First-principles data

HSE06 gives GeBi2Te4 (space group R-3m) (+2% biaxial strain in the (10-10) plane, other dimensions held) an average electron effective mass of 0.13 m0. r2SCAN gives Cr2Fe (space group Fmmm) a formation enthalpy of 0.27 eV atom⁻¹. MACE-MPA-0 (machine-learned potential) predicts that LaMn2Si2N (space group Cmmm) (+1% uniaxial strain along [100]) has a total energy per atom referenced to zero strain of 1.145 meV/atom and a uniaxial normal stress (compression negative) of 2.546 GPa. HSE06 predicts that Sr2Sn2Bi (space group Cmmm) (remark: doubtful: it includes the strain energy of another functional's geometry) has a formation enthalpy of -0.64 eV atom⁻¹. r2SCAN+rVV10 predicts that CoGe2F6 (space group P-1) has a maximum spin magnetic moment on a single atom of 2.768 μ_B. SCAN predicts that KLaSn2O6 (space group P4/mmm) (+2.4% uniaxial strain along [100]) has a calculated smallest direct gap of 2.632 eV. PET-OMat-S (machine-learned potential) gives W2Mo2CrN5 (space group P3m1) (+0.75% uniaxial strain along [0001]) an average volume per atom of 10.0 Å3/atom. LDA gives fluorite-type AuIn2 (+3% biaxial strain in the (110) plane) a calculated VBM–CBM gap of 0.00 eV. Experiment gives unstrained AuIn2 (Fm-3m) a band gap of 0 eV (a metal, no gap). r2SCAN gives Y4HfRh5 (space group P4/mmm) (+1% uniaxial strain along [001]) an average volume per atom of 19.5 Å3/atom. HSE06 predicts that Pb3GeO8 (space group P2) (-4.5% biaxial strain in the (001) plane, other dimensions held) has a calculated smallest direct gap of 1.361 eV. HSE06 gives Cu2HgZrS2Te2 (space group C2) (-2.25% uniaxial strain along [001]) a calculated smallest direct gap of 1.171 eV, a total energy per atom referenced to zero strain of 0.915 meV/atom and a uniaxial normal stress (compression negative) of -0.596 GPa. PET-OMat-S (machine-learned potential) gives TaMoSi2C4 (space group P3m1) a bulk modulus B of 199 GPa. HSE06 predicts that Ca2BiInS5 (space group Cmc21) has a calculated smallest direct gap of 2.800 eV. r2SCAN+rVV10 gives Sc2Rh4ZnGe (space group R-3m) a mean density of states in a window of roughly ±0.2 eV centred on E_F of 0.134 states/eV per atom. HSE06+D3 gives C10H4Cl2N4Se4 (space group P2_1/c) an average distance from the Se site to its first coordination shell of 1.868 angstrom. BLYP predicts that Ti3Ag (space group Pm-3m) (remark: without LO-TO splitting) has a top zone-centre optical mode of 209 cm^-1.